First-principles data

| Crystal | Space group | System | Functional | Remark | Result | observed |
|---|---|---|---|---|---|---|
| K2ZrTeO6 | Fm-3m, No. 225 | - | DFT-PBEsol | - | average volume per atom 13.0 Å³/atom | - |
| Sc3AlO | Pmmm, No. 47 | keeping the Sc3InO lattice | DFT-PBEsol | - | average DOS within approximately ±0.2 eV of the Fermi level 0.588 states/eV per atom; directionally averaged bare plasma frequency 3.323 eV; directionally averaged resistivity–mean free path product 16.51 10⁻¹⁶ Ω m² | - |
| chalcopyrite CuBS2 | - | ε_biax = +1% in the (110) plane | WC | - | computed bandgap energy 1.88 eV | CuBS2 (I-42d): optical gap = 3.61 eV (at an unstated temperature, by diffuse reflectance, on a powder) |
| Cu2ZnCl4 | I-42m, No. 121 | - | DFT-PBEsol | - | hole conductivity effective mass (directional harmonic mean) 1.496 m_e; isotropic shear modulus μ (Hill approximation) 10.48 GPa; VRH-averaged elastic modulus E 27.50 GPa; c11 31.22 GPa; c12 18.47 GPa | - |
| In3Al3Sb2As4 | P3m1 | -3% biaxial strain in the (11-20) plane, other dimensions held | DFT-PBEsol | without LO-TO splitting | highest phonon wavenumber at q = 0 (without LO–TO splitting) 387 1/cm | - |
| Au2SnGeTe4 | Fmm2, No. 42 | - | PET-OMat-S (machine-learned potential) | - | average volume per atom 33.2 Å³/atom | - |
| Ga4NP2As | Pmm2 | - | DFT-PBEsol | - | formation enthalpy -0.30 eV atom⁻¹ | - |
| As4Te3 | R-3m, No. 166 | at a pressure of 1.5 GPa | HSE06+D3(BJ) | - | average volume per atom 23.4 Å³/atom | - |
| PtIn6 | P4/mmm, No. 123 | - | DFT-r2SCAN | - | formation enthalpy -0.18 eV atom⁻¹ | - |
| In3AlPN3 | P3m1, No. 156 | - | DFT-r2SCAN | without LO-TO splitting | highest phonon wavenumber at q = 0 (without LO–TO splitting) 706 1/cm | - |
| Nb3Cu | Pm-3n, No. 223 | - | DFT-PBEsol | without LO-TO splitting | highest phonon wavenumber at q = 0 (without LO–TO splitting) 245 1/cm | - |
| Nb8Ag | I4/mmm, No. 139 | ε_biax = -0.5% in the (001) plane | PET-OMat-S (machine-learned potential) | without LO-TO splitting | highest phonon wavenumber at q = 0 (without LO–TO splitting) 213 1/cm | - |
| Mo2RhPt | Pmmm, No. 47 | - | DFT (LDA) | doubtful: it includes the strain energy of another functional's geometry | formation enthalpy -0.27 eV atom⁻¹ | - |
| CuAl2-type FeGe2 | - | - | LAK | - | net spin moment 0.63 μ_B/atom | - |
| ZrIr2Li | P4/mmm, No. 123 | - | MACE-MPA-0 (machine-learned potential) | - | isotropic shear modulus μ (Hill approximation) 77.61 GPa; VRH-averaged elastic modulus E 201.9 GPa; c11 256.9 GPa; c12 100.7 GPa; c13 144.3 GPa; c33 226.3 GPa | - |
| CsRbTe | P42/mmc, No. 131 | - | DFT-r2SCAN | - | hole conductivity effective mass (directional harmonic mean) 2.000 m_e; energy relative to the P4/nmm phase 9.45 meV per atom | - |
| CsKPdC2 | P3m1 | - | DFT (LDA) | - | average volume per atom 24.8 Å³/atom | - |
| CdSn2ZnO4 | Pm, No. 6 | - | DFT-PBEsol | - | formation enthalpy -1.23 eV atom⁻¹ | - |
| WMoGe2Si2 | Amm2, No. 38 | - | DFT-PBEsol | - | room-temperature resistivity 18.4 μΩ·cm | - |
| SnPbCl4 | P-1 | - | DFT-PBEsol | - | bulk modulus 22 GPa | - |
| HfScInAl | I4/mmm, No. 139 | - | PET-OMat-S (machine-learned potential) | - | isotropic shear modulus μ (Hill approximation) 42.46 GPa; VRH-averaged elastic modulus E 108.9 GPa; c11 132.9 GPa; c12 51.58 GPa; c13 66.52 GPa; c33 115.3 GPa | - |
| SrTiSi2O7 | Cmcm, No. 63 | uniaxially strained by -0.75% along [001] | DFT-r2SCAN | - | maximum distance from O to its first-shell neighbors 1.665 angstrom; average lateral strain 0.176 % | - |
| ZnSiN2 | R-3m, No. 166 | uniaxially strained by +2.4% along [0001] | HSE06@PBE | - | computed bandgap energy 3.59 eV | - |
| SrCaNBr | P63mc, No. 186 | keeping the SrCaNI lattice | DD-PBE0 | - | computed bandgap energy 3.32 eV | - |